DFT results

V2Pt3Zn in P4/mmm, #123, uniaxial strain ∥ [001]: +1.5%
functional: PBEsol+DMFT
computed electronic band gap: 0.00 eV

La2ZnCd in Pmm2, on the lattice of La2ZnIn
functional: hybrid DFT (HSE06)
computed electronic band gap: 0.00 eV

CrRu3 in Pm-3m
functional: HSEsol
computed electronic band gap: 0.00 eV

Cu2C in Fm-3m, #225
functional: DFT (r2SCAN)
computed electronic band gap: 0.00 eV

ZnS in P3m1, #156, (0001) plane strained biaxially by +1.6%
functional: evGW@r2SCAN
computed electronic band gap: 3.80 eV
measured: unstrained ZnS (phase not stated): band gap 3.7 eV (0 K)

Ta2W2Se6TeS in Cm, #8
functional: r2SCAN+rVV10
computed electronic band gap: 0.00 eV

MgWS4 in P2/c, #13, (100) plane strained biaxially by -4.5%
functional: BLYP
remark: doubtful: the gap is so narrow that the bands may be crossed or inverted
computed electronic band gap: 0.11 eV

Hf2N in P-3m1, #164
functional: optPBE-vdW
computed electronic band gap: 0.00 eV

TiSi in Cmcm, #63
functional: DFT (r2SCAN)
computed electronic band gap: 0.00 eV
measured: TiSi (Pnma): band gap 0 eV (metallic, no gap)

ilmenite-type MgGeO3, uniaxial strain ∥ [0001]: +0.5%
functional: DFT (PBEsol)
computed electronic band gap: 3.90 eV
measured: unstrained MgGeO3 (Pbca): optical gap 5.68 eV (polycrystal, 295 K, diffuse reflectance)

T′-La2CuO4 in I4/mmm, #139, (001) plane strained biaxially by +2%, remaining dimensions unchanged
functional: DFT (LDA)
computed electronic band gap: 0.00 eV

K2GeBr4 in C2/m, #12, (001) plane strained biaxially by +1%
functional: hybrid DFT (HSE06)
computed electronic band gap: 3.09 eV

RuO2 in P42/mnm, +1.5% uniaxial strain along [100]
functional: PBEsol+DMFT
computed electronic band gap: 0.00 eV
measured: unstrained RuO2 (P42/mnm): band gap 0 eV (a metal, no gap)

ZrSn3S6Se2 in R-3m, #166, in the TiSn3S6Se2 lattice
functional: LC-ωPBE+SOC
computed electronic band gap: 5.61 eV

SnGe2Sb2Te6 in R3m, #160, 6 GPa
functional: r2SCAN+rVV10
computed electronic band gap: 0.00 eV

Ti5Ta in P-62m
functional: HISS
computed electronic band gap: 0.00 eV